Computed values

## tetragonal Mg2Cd3Te5 in I-4m2, #119, +0.8% [100] uniaxial strain
TASK results
calculated bandgap: 2.65 eV
observed: Cd0.6Mg0.4Te (alloy, F-43m): band gap = 2.35 eV (film, 5 K)

## monoclinic Ca2Ge4As3P in Pm, #6
rVV10 results
bulk elastic modulus: 45 GPa

## tetragonal ScTaO4 in I-4m2, #119
DFT-PBEsol results
remark: doubtful: two programs disagree under PBEsol
κph ∥ c at room temperature: 4.242 W/m·K

## cubic Zn2Si in Fm-3m, #225
DFT-HSE06 results
remark: without LO-TO splitting
highest phonon wavenumber at q = 0 (without LO–TO splitting): 231 cm^-1

## tetragonal NbRh in P4/mmm, #123, +1.6% (100) biaxial strain
DFT-r2SCAN results
remark: without LO-TO splitting
highest phonon wavenumber at q = 0 (without LO–TO splitting): 205 cm^-1

## trigonal AlWCN in P3m1, #156
PET-OMat-S (machine-learned potential) results
remark: without LO-TO splitting
highest phonon wavenumber at q = 0 (without LO–TO splitting): 724 cm^-1

## trigonal Pd2In2Sn in P-3m1, #164
DFT-PBEsol results
intrinsic resistivity at 300 K: 12.0 μΩ·cm

## B20 NiSi in P213
PET-MAD-S 1.6 (machine-learned potential) results
lowest Γ-point phonon frequency excluding acoustic modes (imaginary reported as negative): 112.7 cm^-1